Simulation summary

Compound, Space group, System, Functional, Remark, Result, lab value
SrAl2SnO6, I-42m, at 2 GPa, GGA-PBEsol, -, electron effective mass m* 0.32 m0, -
In5AlN6, P31m, -, GFN1-xTB (tight binding), -, bulk modulus 79 GPa, -
In3Ga5Sb8, P3m1, -, GGA-PBE, -, volume 32.5 Å³ per atom, -
IrPtNi2Si4, Pm, -, LDA (VWN), -, theoretical Eg 0.00 eV, -
aragonite CaCO3, -, -, GGA-PBEsol, -, "lowest q = 0 optical phonon frequency ν_opt (minus sign if imaginary) 82.82 cm⁻¹; relative permittivity εr (electronic contribution, averaged over directions) 2.952; polarization-averaged long-wavelength refractive index 1.718", "refractive index 1.63 (aragonite, at 589 nm, mean of principal indices); CaCO3 (R-3c): electronic permittivity 2.17 (along c, infrared reflectance)"
HfSiC2, P63mc, -, GGA-PBE, -, formation energy per atom -0.09 eV/atom, -
YScInN3, P3m1, -, GGA-PBEsol, -, length of lattice vector a 3.321 angstrom; unit-cell parameter c 7.946 angstrom; calculated density 6.362 g/cm3; avg. NN distance rNN 2.305 angstrom, -
LiGaAsCl, I212121, -1% biaxial strain in the (010) plane, GGA-PBE, without LO-TO splitting, highest phonon wavenumber at q = 0 (without LO–TO splitting) 324 cm⁻¹, -
half-Heusler NiMnSb, F-43m, -, GGA-PBEsol, -, c12 94.48 GPa; c44 60.03 GPa; max. atomic spin moment ms 3.618 μ_B; νH 0.310; vL (polycrystal) 5.043 km s⁻¹; transverse sound velocity vt of the polycrystalline aggregate 2.648 km s⁻¹, "ordered moment 3.85 μB (half-Heusler, for Mn, spin moment only, XMCD sum rules)"
W2NbCN2, Pm, on the lattice of Ta2NbCN2, r2SCAN meta-GGA, -, avg. NN distance rNN 2.068 angstrom; average distance from the W site to the atoms in its nearest-neighbour shell 2.120 angstrom, -
wurtzite AlN, -, -0.5% biaxial strain in the (0001) plane, GGA-PBEsol, -, "lowest q = 0 optical phonon frequency ν_opt (minus sign if imaginary) 233.4 cm⁻¹; relative permittivity εr (electronic contribution, averaged over directions) 4.552", unstrained AlN (P63mc): electronic permittivity 4.6
Pb4HgSnS6, P-3m1, -, GGA-PBE, -, theoretical Eg 0.42 eV, -